| Crystal | Space group | System | Theory | Remark | Result | observed |
|---|---|---|---|---|---|---|
| Al4Be16FeRh3 | P3m1 | - | r²SCAN | the magnetic order is undecided | net magnetization 0.00 μB/atom | - |
| ordered Cs0.5Li0.5BeI1.5Cl1.5 | P1 | - | GW (G0W0@r²SCAN) | - | theoretical E_g 6.89 eV | - |
| Gd3Na2O20VW4 | I-4 | - | r²SCAN | - | shear modulus G 32 GPa; Young's modulus (Y) 86 GPa | - |
| K4PtRb4 | I4/m | - | r²SCAN | - | photon-energy span of the optically clear window above the lowest-lying plasmon mode 0.00 eV; hyperbolic bandwidth 0.00 eV; chroma √(a*² + b*²) 25; L* 65; colour coordinate a* 15; CIELAB yellow-blue coordinate b* 20 | - |
| Ga2Pt3 | R-3 | (10-17)-oriented surface | PBEsol | - | γ_surf 1.44 J m-2 | - |
| Cu3Po4Ta | Fmm2 | - | AMSET without the carriers' screening of phonons (r²SCAN's bands fitted to HSE06's, with spin-orbit coupling) | - | electron mobility at 900 K (AMSET) 13 cm2/V·s; maximum n-type power factor at 900 K (AMSET) 25.2 μW/(cm K²); Seebeck coefficient calculated with AMSET at 900 K and an electron concentration of 10¹⁹ cm⁻³ -545 μV/K; ZT at optimal n-type doping (T = 900 K, assumed κ_L) 1.39; AMSET electron mobility along the second-best axis at 900 K 13 cm2/V·s; Fröhlich scattering rate for electrons in the pristine material at 900 K 62.8 per ps | - |
| Be7O6S | R3 | temperature: 300 | Boltzmann equation in the hybrid HSE06 | - | mean phonon thermal conductivity at 300 K from Boltzmann transport with the HSE06 hybrid functional 65.52 W/m-K; HSE06 lattice thermal conductivity along the least conductive direction at 300 K 63.4 W/m-K; ratio of maximum to minimum directional lattice thermal conductivity at 300 K from the Boltzmann transport equation with HSE06 1.10; mean relative phonon linewidth at 300 K (BTE, HSE06) 0.35 %; off-diagonal share of the lattice thermal conductivity at 300 K in an HSE06 BTE calculation 0.66 % | - |
| B2LaRhRu2 | Cmmm | - | r²SCAN | - | bulk modulus 218 GPa | - |
| F4Tc | I4/mmm | (001)-oriented surface | r²SCAN+rVV10 | - | valence band maximum below the vacuum level 8.86 eV | - |
| GaLiTe2 | Pna21 | - | r²SCAN+rVV10 | - | net magnetization 0.00 μB/atom | - |
| As2CaCe | R-3m | - | HSE06 | - | theoretical E_g^dir 1.54 eV | - |
| CdCu2S2SiTe2 | C2 | - | perturbation theory (r²SCAN) | - | electronic dielectric constant supplied to AMSET 8.7 | - |
| Fe2LaMo2O12Sr3 | P-4 | wavelength: 633, thickness: 10 | r²SCAN | - | minimum ħω_p over polarizations 1.02 eV; ratio of the second-largest to the largest principal plasma energy 1; photon-energy span of the optically clear window above the lowest-lying plasmon mode 1.07 eV; reflectivity at 633 nm 8 %; plasmonic quality factor −ε_1/ε_2 at 633 nm 0.00; L* 41 | - |
| rock-salt CHf | - | spin-orbit: if heavy | Ziman's formula (on r²SCAN's electron-phonon coupling, with PBEsol's spin-orbit correction) | - | r2SCAN phonon-limited temperature coefficient of resistivity α at 300 K with any correction for spin-orbit coupling 0.508 % per K | - |
| Ga4Bi3Sb | I-42m | - | r²SCAN+rVV10 | - | crystal density 6.95 g cm⁻³; ΔE vs. competing phases 7 meV/atom; cohesive energy 2.87 eV/atom; density of states at the Fermi energy 0.02 per eV per atom | - |
| CuHNb2S2Se2 | Pmma | - | HSE06+D3 | - | net magnetization 0.00 μB/atom | - |
| BiNiO21Pb6Si6Tl | R32 | - | r²SCAN | - | formation energy from the elements -2.14 eV/atom | - |
| TaV2PO10 | P4/n | temperature: 300 | Boltzmann equation in PET-MAD, on a structure that the potential relaxed and DFT didn't | - | coherence (tunnelling) conductivity normalised to total κ_L at 300 K (BTE, MLIP force constants) 9.69 %; proportion of heat-carrying phonon scattering due to 4-phonon interactions at 300 K (Peierls-Boltzmann equation, machine-learning force field) 9.7 %; phonon mean free path at 50% cumulative lattice thermal conductivity at 300 K (BTE, machine-learning potential) 21.3 nm; lattice thermal conductivity κ_a at 300 K (Boltzmann transport, ML potential) 6.29 W/m-K; lattice contribution to the thermal conductivity along b at 300 K (Boltzmann transport, ML interatomic potential) 6.29 W/m-K; κ_L along c at 300 K (MLIP-BTE) 1.99 W/m-K | - |
| La2Cu3Ga5 | P4mm | - | r²SCAN | - | net magnetization 0.00 μB/atom | - |
| TlBa2PbTi2Nb2O12 | P-4m2 | - | Meep, on r²SCAN | - | wire-grid PER at 248 nm 47.0 dB; WGP transmittance at 248 nm 41 % | - |
| S3ScSn | R3 | - | r²SCAN+rVV10 | - | V/N 22.5 Å³ per atom | - |
| CaYNi2H6 | Fm-3m | - | PBEsol | - | bulk modulus 117 GPa | - |
| OsRuSi4 | Cmce | (101)-oriented surface | r²SCAN | - | γ_surf 1.71 J m-2 | - |
| ordered GaSb0.5As0.5 | Pmn21 | - | r²SCANh | - | theoretical E_g^dir 0.63 eV; crystal density 5.48 g cm⁻³; ΔE vs. competing phases 41 meV/atom | GaSb0.5As0.5 (alloy, F-43m): band gap 0.81 eV |
| ordered Hf2Te0.5S0.5 | P-3m1 | - | r²SCAN | - | V/N 21.3 Å³ per atom | - |
| CsF14NO2W2 | Pa-3 | (110)-oriented surface | r²SCAN+rVV10 | - | γ_surf 0.14 J m-2 | - |
| Ga2IrNb3O12 | P21/c | (013)-oriented surface | r²SCAN | - | γ_surf 1.04 J m-2 | - |
| HfS4Sn2 | Pbam | carriers: electrons | HSE06 | - | min[E_CB2(k) − E_CB1(k)] for k near the CBM (HSE06, up to 5 eV) 0.00 eV; limited electron density-of-states effective mass (HSE06) 1.21 m₀ | - |
| GeInN3Zn | C2221 | - | r²SCAN+rVV10 | - | bulk modulus 171 GPa | - |
| gamma-BLiO2 | - | - | DD-RSH-CAM | - | theoretical E_g 11.69 eV | BLiO2 (P21/c): optical gap 7.56 eV (vacuum-UV transmission cutoff) |
| Rh2O3(II)-type Fe2O3 | Pbcn | - | r²SCAN+U | - | net magnetization 0.00 μB/atom | Fe2O3 (maghemite (γ)): saturation moment per atom 0.476 μB (0 K) |
| perovskite H3MgNa | - | - | HSE06 | - | theoretical E_g^dir 4.53 eV; crystal density 1.52 g cm⁻³; ΔE vs. competing phases -10 meV/atom | - |